Calculated properties

Experimentally, Ca3SiO (Pnma) has a band gap of 0.87 eV (powder, diffuse reflectance). With hybrid DFT (HSE06), we obtain for Ca3SiO [No. 166] a calculated min. direct gap of 1.21 eV, a mass density of 2.59 g/cm3 and a decomposition energy (negative if stable) of 31 meV atom⁻¹.